BiSbTe<sub>3</sub> (space group Cc) | PBEsol | theoretical energy gap: 0.00 eV
Hf4SnC2As (space group P-6m2) | MACE-MPA-0 (machine-learned potential) | min. optical phonon freq. at Γ (imag. as negative): 59.03 cm-1
AlB2-type magnesium diboride | PBEsol | theoretical energy gap: 0.00 eV [measured: band gap 0 eV (a metal, no gap)]
CaPd<sub>3</sub>Si<sub>2</sub> (space group P6/mmm) | HSE06 | mean density of states in a window of roughly ±0.2 eV centred on E<sub>F</sub>: 0.342 states/eV per atom
WMo<sub>4</sub>Si<sub>3</sub> (space group I4/mcm) | r2SCAN | R at 589 nm: 50.94 % | real refractive index (589 nm): 3.545 | real refractive index (193 nm): 2.171 | extinction coefficient at 193 nm: 2.118
3R-molybdenum diselenide (space group R3m) | HLE17 | harmonic mean of the directional hole effective masses: 1.125 m_e [measured: MoSe2 (phase not stated): hole mass 0.75 m_e (monolayer, spin-resolved, heavier of two spin-split valence bands)]
MoW6Al (space group R-3m) | EAM (force field) (remark: without LO-TO splitting) | ω<sub>max</sub>(Γ): 298 cm-1
Pb<sub>5</sub>Si<sub>4</sub>C<sub>3</sub> (space group Pm) | HSE06 | mean density of states in a window of roughly ±0.4 eV centred on E<sub>F</sub>: 0.200 states/eV per atom
IrRuO<sub>3</sub> (space group Pm-3m) | PBEsol (remark: doubtful) | enthalpy of formation: 0.37 eV atom⁻¹
NaFeP (space group P4/nmm), under 3 GPa pressure | LDA | mean density of states in a window of roughly ±0.2 eV centred on E<sub>F</sub>: 0.413 states/eV per atom
CH<sub>8</sub>N<sub>4</sub>O<sub>4</sub>Te (space group P-1), (100) biaxial strain, ε = -1% | HSE06+D3(BJ) | theoretical energy gap: 4.49 eV
ZnTiBr<sub>6</sub> (space group R-3) | PET-MAD-S 1.6 (machine-learned potential) | min. optical phonon freq. at Γ (imag. as negative): -37.18 cm-1
W<sub>3</sub>In (space group P4/mmm) | r2SCAN+SOC | enthalpy of formation: 0.47 eV atom⁻¹
C<sub>5</sub>H<sub>8</sub>F<sub>4</sub>N<sub>2</sub>O (space group C2/c), (001) biaxial strain, ε = +0.75% | r2SCAN+D3(BJ) (remark: doubtful) | harmonic mean of the directional hole effective masses: 8.582 m_e
GeSn3TeSe3 (space group Immm) | HSE06 (remark: doubtful: it includes the strain energy of another functional's geometry) | ΔE vs. Amm2 order: 12.95 meV atom⁻¹
Sr<sub>5</sub>Se<sub>4</sub>Te (space group I4/m) | r2SCAN (remark: doubtful) | electron effective mass m*: 0.39 m_e
PdZn<sub>8</sub> (space group I4/mmm) | MACE-MPA-0 (machine-learned potential) | min. optical phonon freq. at Γ (imag. as negative): 76.54 cm-1
Sr<sub>2</sub>CoO<sub>3</sub>H (space group Immm) | rVV10+U | magnetic moment per atom: 0.29 μB per atom
RbMgAuTe<sub>2</sub> (space group I-4m2) | PBEsol+D3(BJ) (remark: doubtful: the cell is unstable against strain in DFT) | B<sub>0</sub>: 36 GPa
Po3AsP (space group P2/c), +2.25% biaxial strain in the (100) plane | rev-vdW-DF2 | theoretical energy gap: 0.00 eV
NbMo<sub>2</sub>PtTe<sub>8</sub> (space group P2/m) | mTASK | mean density of states in a window of roughly ±0.4 eV centred on E<sub>F</sub>: 0.575 states/eV per atom
AgIn<sub>5</sub> (space group I4/mcm) | SevenNet-l3i5 (machine-learned potential) | G<sub>H</sub>: 4.07 GPa | Hill Young's modulus E<sub>H</sub>: 11.80 GPa | C<sub>11</sub>: 44.05 GPa | C<sub>12</sub>: 33.57 GPa | C<sub>13</sub>: 35.38 GPa | C<sub>33</sub>: 43.45 GPa
Ir<sub>8</sub>Ni (space group I4/mmm) | OFR2 | mean density of states in a window of roughly ±0.2 eV centred on E<sub>F</sub>: 1.122 states/eV per atom
C<sub>14</sub>H<sub>8</sub>Fe<sub>2</sub>N<sub>6</sub>O<sub>4</sub>S<sub>4</sub> (space group P-1), under 2 GPa pressure | TM | largest on-site spin moment: 1.985 μB
PtS2 (space group P-3m1), on the lattice of NiS2 | r2SCAN+D3(BJ) | B<sub>0</sub>: 114 GPa
CS<sub>2</sub> (carbon disulfide) (space group P4<sub>2</sub>/mnm), under 2 GPa pressure | r2SCAN+D3(BJ) | theoretical energy gap: 2.53 eV
Ta3Bi4 (space group I4/mmm), on the lattice of Ta3Sb4 | PBEsol | mean density of states in a window of roughly ±0.2 eV centred on E<sub>F</sub>: 0.504 states/eV per atom
Ni<sub>5</sub>Cu<sub>7</sub> (space group P3m1) | MACE-MPA-0 (machine-learned potential) | G<sub>H</sub>: 61.10 GPa | Hill Young's modulus E<sub>H</sub>: 162.0 GPa | C<sub>11</sub>: 250.2 GPa | C<sub>12</sub>: 134.8 GPa | C<sub>13</sub>: 84.46 GPa | C<sub>33</sub>: 284.2 GPa
Co<sub>3</sub>Cu<sub>2</sub>AgSb<sub>6</sub> (space group R-3) | PET-OMat-S (machine-learned potential) | C<sub>44</sub>: 38.17 GPa | Voigt-Reuss-Hill Poisson ratio ν<sub>VRH</sub>: 0.327 | polycrystalline longitudinal sound velocity: 4.104 km/s | aggregate shear-wave velocity V<sub>S</sub>: 2.080 km/s | Debye temperature from elastic wave velocities: 260.0 K
Cs<sub>2</sub>Rb<sub>2</sub>KCuAs<sub>2</sub> (space group R-3m) | MACE-MPA-0 (machine-learned potential) (remark: without LO-TO splitting) | ω<sub>max</sub>(Γ): 243 cm-1
Rb<sub>4</sub>NaI<sub>5</sub> (space group Immm) | HSE06 | theoretical minimum vertical band gap: 4.721 eV
NiSiP<sub>2</sub> (space group P-4m2), (001) biaxial strain, ε = +0.5% | GAM | mean density of states in a window of roughly ±0.2 eV centred on E<sub>F</sub>: 0.434 states/eV per atom | Fermi-surface average of v<sub>F</sub>: 4.618 10⁵ m/s | total energy per atom referenced to zero strain: 0.371 meV atom⁻¹ | direction-averaged in-plane stress σ<sub>ip</sub> (positive for tension): 0.686 GPa